formula, space group, method, remark, net magnetic moment μ [Bohr magnetons per atom], experiment
EuIG (EuIG), -, PBE0, -, 0.65, "saturation moment per atom = 0.139 μB (garnet, 0 K)"
calcite-type nickel(II) carbonate, -, revPBE, in its own antiferromagnetic order, 0.00, -
hexagonal pentatitanium trisilicide (Ti₅Si₃), "P6₃/mcm, No. 193", OFR2, -, 0.00, -
tetragonal Eu₂ZnGe₂OS₆, "P4̄2₁m, No. 113", vdW-DF-cx, in its own antiferromagnetic order, 0.00, -
Heusler Ni₂VSn, "Fm3̄m, No. 225", HSE06+D3, in its own antiferromagnetic order, 0.00, -
A15 Ti₃Ir, -, rVV10, -, 0.00, -
TiOBr, Pmmn, B3LYP, it relaxed far from the starting structure; in its own antiferromagnetic order, 0.00, -
tetragonal copper(II) metaborate (CuB₂O₄), "I4̄2d, No. 122", r2SCAN0, -, 0.10, -
chalcopyrite AgFeSe2, I-42d, vdW-DF2, in its own antiferromagnetic order, 0.00, -
D03-ordered triiron aluminide, -, OFR2, -, 1.52, saturation moment per atom = 1.3 μB
osbornite (titanium mononitride), -, OFR2, -, 0.00, -
CsCl-type HfCo, -, BLYP, -, 0.46, -
cubic RbOs₂O₆, "Fd3̄m, No. 227", revPBE+D3, -, 0.00, -
cubic SmRh₂, "Fd3̄m, No. 227", vdW-DF2, 4f moments left out, 0.00, saturation moment per atom = 0.177 μB (cubic Laves)
hexagonal VCo₃, "P6₃/mmc, No. 194", vdW-DF3-opt2, -, 0.00, -
L21 Pd₂TiIn, -, r2SCANh, -, 0.17, -
monoclinic BaCuB₂O₅, "C2, No. 5", HSEsol, -, 0.11, -
γ-titanium monoaluminide, -, r2SCAN, in its own antiferromagnetic order, 0.00, -
double perovskite Ba₂CoWO₆, -, r2SCAN+U, in its own antiferromagnetic order, 0.00, "saturation moment per atom = 0.21 μB (in a saturating field, 1.6 K, pulsed-field magnetization)"
half-Heusler niobium iron antimonide, -, r2SCAN0, -, 0.00, -
cubic CsOs₂O₆, "Fd3̄m, No. 227", BEEF-vdW, -, 0.00, -
D022 TaPd₃, -, SCAN, -, 0.00, -
kosmochlor (NaCrSi₂O₆), -, rVV10, in its own antiferromagnetic order, 0.00, -
D8₈ Mn₅Si₃, -, optB86b-vdW, -, 0.17, -
tetragonal diiron arsenide (Fe₂As), "P4/nmm, No. 129", rev-vdW-DF2, in its own antiferromagnetic order, 0.00, -
monoclinic manganese tetraboride (MnB₄), "P2₁/c, No. 14", PBE+D3, -, 0.00, -
TaFe2, P63/mmc, LAK, -, 1.59, -
tetragonal Tl2212 (Tl₂Ba₂CaCu₂O₈), "I4/mmm, No. 139", vdW-DF2, -, 0.00, -
spinel CdCr2O4, Fd-3m, LAK, -, 0.86, -
CeRhAs, Pnma, SCAN, -, 0.00, -
Ba3NiTa2O9, P-3m1, B3LYP, in its own antiferromagnetic order, 0.00, -
cubic Pd₂MnSn, "Fm3̄m, No. 225", HSE06, -, 1.15, saturation moment per atom = 1.058 μB (saturation magnetisation)